Compound	Space group	Case	Functional	Remark	Result	experiment
ordered InTe0.25Se0.25S0.5	P3m1, #156	-	PET-MAD-S 1.6+D3(BJ) (machine-learned potential)	-	elastic constant C44 9.49 GPa	-
ZrSi2C3	I-4m2, #119	-	PET-OMat-S (machine-learned potential)	-	elastic constant C44 30.78 GPa; Poisson's ratio (Hill average) 0.346; longitudinal speed of sound in a polycrystal 7.899 km/s; transverse speed of sound in a polycrystal 3.830 km/s; elastic Debye temperature 553.9 K	-
Be3ZnSSe3	R3m, #160	-	PET-OMat-S (machine-learned potential)	-	elastic constant C44 40.60 GPa; Poisson's ratio (Hill average) 0.241; longitudinal speed of sound in a polycrystal 5.657 km/s; transverse speed of sound in a polycrystal 3.303 km/s; elastic Debye temperature 415.6 K	-
TiCuAl	P3m1, #156	-	r2SCAN	-	elastic constant C44 47.25 GPa; Poisson's ratio (Hill average) 0.302; longitudinal speed of sound in a polycrystal 5.946 km/s; transverse speed of sound in a polycrystal 3.165 km/s; elastic Debye temperature 430.3 K	-
LiNiO2	P4/mmm, #123	-	CHGNet 0.3.0 (machine-learned potential)	-	elastic constant C44 45.98 GPa; Poisson's ratio (Hill average) 0.352; longitudinal speed of sound in a polycrystal 5.839 km/s; transverse speed of sound in a polycrystal 2.790 km/s; elastic Debye temperature 460.4 K	-
InF3	R-3c, #167	-	PET-OMat-S+D3(BJ) (machine-learned potential)	-	elastic constant C44 37.41 GPa; Poisson's ratio (Hill average) 0.164; longitudinal speed of sound in a polycrystal 3.336 km/s; transverse speed of sound in a polycrystal 2.116 km/s; elastic Debye temperature 280.7 K	-
TlGa2P3	I-4m2, #119	fixed TlIn2P3 cell	PBE	doubtful	elastic constant C44 35.11 GPa; Poisson's ratio (Hill average) 0.094; longitudinal speed of sound in a polycrystal 3.872 km/s; transverse speed of sound in a polycrystal 2.592 km/s; elastic Debye temperature 280.6 K	-
LaAg	Pm-3m	-	PBE	-	elastic constant C44 21.71 GPa; Drude plasma energy (mean over directions) 4.854 eV; resistivity times mean free path, ρλ (mean over directions) 11.18 10⁻¹⁶ Ω m²; Poisson's ratio (Hill average) 0.375; longitudinal speed of sound in a polycrystal 3.075 km/s; transverse speed of sound in a polycrystal 1.376 km/s	C44 20.9 GPa (270 K, elastic constant measurement)
MnCoSn2	P6/mmm	-	MACE-MPA-0 (machine-learned potential)	-	elastic constant C44 61.70 GPa	-
Ta5Co11	P4mm, #99	-	MACE-MPA-0 (machine-learned potential)	-	elastic constant C44 106.6 GPa; Poisson's ratio (Hill average) 0.335; longitudinal speed of sound in a polycrystal 4.994 km/s; transverse speed of sound in a polycrystal 2.488 km/s; elastic Debye temperature 355.6 K	-
Ca2MnFeSi2	P-4m2, #115	-	SevenNet-0 (machine-learned potential)	-	elastic constant C44 30.80 GPa	-
MgPbAs2	P3m1, #156	-	PET-OMAD-S (machine-learned potential)	-	elastic constant C44 13.13 GPa; Poisson's ratio (Hill average) 0.333; longitudinal speed of sound in a polycrystal 3.288 km/s; transverse speed of sound in a polycrystal 1.646 km/s; elastic Debye temperature 179.1 K	-
CoPdNi2	I-4m2, #119	-	PET-OMat-S (machine-learned potential)	-	elastic constant C44 106.8 GPa; Poisson's ratio (Hill average) 0.298; longitudinal speed of sound in a polycrystal 5.346 km/s; transverse speed of sound in a polycrystal 2.869 km/s; elastic Debye temperature 416.5 K	-
Mn2FeCo	P4/mmm, #123	-	MEAM (force field)	-	elastic constant C44 97.06 GPa; Poisson's ratio (Hill average) 0.355	-
RuCo2Ni	P4/mmm, #123	-	MACE-MPA-0 (machine-learned potential)	-	elastic constant C44 134.8 GPa; Poisson's ratio (Hill average) 0.278; longitudinal speed of sound in a polycrystal 6.223 km/s; transverse speed of sound in a polycrystal 3.450 km/s; elastic Debye temperature 503.0 K	-
ordered CdS0.5Te0.5	P3m1, #156	-	PBEsol	-	elastic constant C44 11.96 GPa; Poisson's ratio (Hill average) 0.370; longitudinal speed of sound in a polycrystal 3.507 km/s; transverse speed of sound in a polycrystal 1.592 km/s; elastic Debye temperature 173.8 K	-